{"compound": "monoclinic AlB5N6", "space_group": "No. 8", "system": "(001) in-plane biaxial strain of +0.8%", "method": "MACE-MPA-0 (machine-learned potential)", "average volume per atom [Å³ per atom]": 7}
{"compound": "PrCu3C2", "space_group": "P6/mmm", "method": "DFT (PBE)", "average volume per atom [Å³ per atom]": 12}
{"compound": "thortveitite-type In2Ge2O7", "system": "under an applied pressure of 2.5 GPa", "method": "revPBE+D3(BJ)", "average volume per atom [Å³ per atom]": 13, "experiment": "In2Ge2O7 (C2/m) at ambient pressure: volume 12.73 Å³/atom (300 K, diffraction)"}
{"compound": "hexagonal CdS", "space_group": "No. 186", "method": "Stillinger-Weber (force field)", "average volume per atom [Å³ per atom]": 25, "experiment": "CdS (F-43m): volume 24.81 Å³/atom (diffraction)"}